DFT results

formula & space group & functional & remark & compression modulus [GPa] & experiment \\
\hline
orthorhombic SrLaCu & Cmcm, #63 & MACE-MPA-0 (machine-learned potential) & doubtful: it relaxed to a cell whose proportions differ from the given one's by over 8% & 22 & - \\
orthorhombic indium arsenate (InAsO$_4$) & C222$_1$, #20 & PBEsol & doubtful: it relaxed to a cell whose proportions differ from the given one's by over 8% & 14 & - \\
AgCu2AsO4 & Pmn21 & r2SCAN & - & 91 & - \\
trigonal SrIrRhSe$_6$ & P312, #149 & r2SCAN & - & 71 & - \\
rhombohedral InGa$_3$Al$_3$N$_7$ & R3m, #160 & PBEsol & - & 182 & - \\
D022 WNi$_3$ & - & HSE06 & - & 275 & - \\
orthorhombic Hg$_2$Cd$_2$SeTe$_3$ & Amm2, #38 & PET-OMat-S (machine-learned potential) & - & 35 & - \\
tetragonal indium phosphate (InPO$_4$) & I-4, #82 & MACE-MPA-0 (machine-learned potential) & - & 18 & InPO4 (Cmcm): bulk modulus = 97 GPa (powder, synchrotron XRD in a diamond anvil cell) \\
HfTa2VC3 & R3m & PBEsol & - & 245 & - \\
orthorhombic K$_2$Mg$_3$SiP$_4$ & C222, #21 & PET-OMat-S (machine-learned potential) & - & 26 & - \\
orthorhombic W$_2$RuCu & Cmmm, #65 & PBEsol & - & 291 & - \\
cubic Ca$_3$NF$_3$ & Pm-3m, #221 & PBEsol & - & 81 & - \\
tetragonal AgMnCdAlO$_4$ & I-4, #82 & PET-OMat-S (machine-learned potential) & - & 104 & - \\
triclinic In$_2$SnSi$_3$O$_{11}$ & P1, #1 & SevenNet-l3i5+D3(BJ) (machine-learned potential) & - & 54 & - \\
orthorhombic Pt$_5$Al$_3$ & Cmmm, #65 & HSE06 & - & 222 & - \\
monoclinic ordered SnS$_{0.2}$Se$_{0.8}$ & C2/m, #12 & PBEsol & - & 57 & - \\